First-principles data

## TaVIr6Al4 [I4/mmm], uniaxially strained by -1.2% along [001]
DFT (r2SCAN) results
average volume per atom: 13.8 Å^3/atom

## CuNb5 [Cmmm]
hybrid DFT (HSE06) results
bulk modulus K: 177 GPa

## Hf4O [Pm-3m]
hybrid DFT (HSE06) results
remark: without LO-TO splitting
maximum zone-center phonon frequency (no LO-TO splitting): 433 cm⁻¹

## SrZrPbO5 [P-1], on the lattice of CaZrPbO5
HISS+SOC results
computed bandgap: 3.74 eV

## Ni5AuSn2 [Amm2]
DFT (r2SCAN) results
intrinsic resistivity at 300 K: 12.6 uOhm cm

## Zn2ScAl3O8 [R-3m]
hybrid DFT (HSE06) results
enthalpy of formation: -2.81 eV atom⁻¹

## CaZnSi [Cmcm]
HSEsol results
average DOS within approximately ±0.4 eV of the Fermi level: 0.180 states/eV per atom

## CaNi3Zn2 [P6/mmm], in the unit cell of CaNi3Al2
DFT (PBEsol) results
average DOS within approximately ±0.2 eV of the Fermi level: 0.523 states/eV per atom
largest local magnetic moment (spin contribution): 0.000 Bohr magnetons
directionally averaged bare plasma frequency: 4.535 eV
intraband plasma energy for polarisation parallel to the basal plane: 2.990 eV
c-axis Drude plasma frequency: 6.620 eV
orientationally averaged ρλ figure of merit: 12.47 10⁻¹⁶ Ω m²

## RbAgTe [P-6m2]
DFT-LDA results
enthalpy of formation: -0.62 eV atom⁻¹

## Nb2NiSi2 [Immm]
MS-PBEl results
average volume per atom: 14.1 Å^3/atom

## Al5P2AsSb2 [R3m]
PET-OMAD-S (machine-learned potential) results
lowest optical-branch frequency at the BZ center (negative for an imaginary mode): 39.79 cm⁻¹

## CdSnGeZnSe4 [Pm]
DFT (r2SCAN) results
average volume per atom: 26.7 Å^3/atom

## HfV2TaC4 [Pmm2]
DFT (PBEsol) results
remark: without LO-TO splitting
maximum zone-center phonon frequency (no LO-TO splitting): 717 cm⁻¹

## SnSi3 [P3m1], +1.5% (0001) biaxial strain
DFT (r2SCAN) results
cell parameter a: 4.086 Å
c-axis length: 6.658 Å
ρ_calc: 3.502 g/cc
mean nearest-neighbor separation: 2.437 Å
d_min(Sn–first shell): 2.548 Å
d_max from Sn to its first coordination shell: 2.612 Å

## anosovite-type tantalum(V) nitride
DFT (r2SCAN) results
average volume per atom: 12.8 Å^3/atom
measured: volume = 12.82 Å³/atom (diffraction)

## Ag3Ga [Pm-3m]
hybrid DFT (HSE06) results
average volume per atom: 17.3 Å^3/atom

## CsCuTe [P63/mmc]
DFT (PBEsol) results
remark: doubtful
electron band mass: 0.41 m₀

## Y2ScInN4 [Pmmm], at a pressure of 5 GPa
DFT (r2SCAN) results
average volume per atom: 13.1 Å^3/atom

## HfZr2Ru3 [P4/mmm]
DFT-LDA results
remark: doubtful: it includes the strain energy of another functional's geometry
enthalpy of formation: -0.66 eV atom⁻¹

## ScTi3Ag4 [I4mm], in the unit cell of Zr3ScAg4
DFT (PBEsol) results
average DOS within approximately ±0.2 eV of the Fermi level: 0.788 states/eV per atom

## CuNCO [Cmcm]
vdW-DF2 results
remark: doubtful: it relaxed to a cell whose proportions differ from the given one's by over 8%
average volume per atom: 14.7 Å^3/atom

## In4GaAsSb4 [Imm2]
r2SCAN+D3(BJ) results
computed bandgap: 0.00 eV

## InCu3O2 [R-3m], at a pressure of 5 GPa
hybrid DFT (HSE06) results
computed bandgap: 0.00 eV

## NiCu [Pm-3m]
GW (G0W0 from PBEsol) results
average DOS within approximately ±0.2 eV of the Fermi level: 1.698 states/eV per atom
spin polarisation near the Fermi level: -53.11 %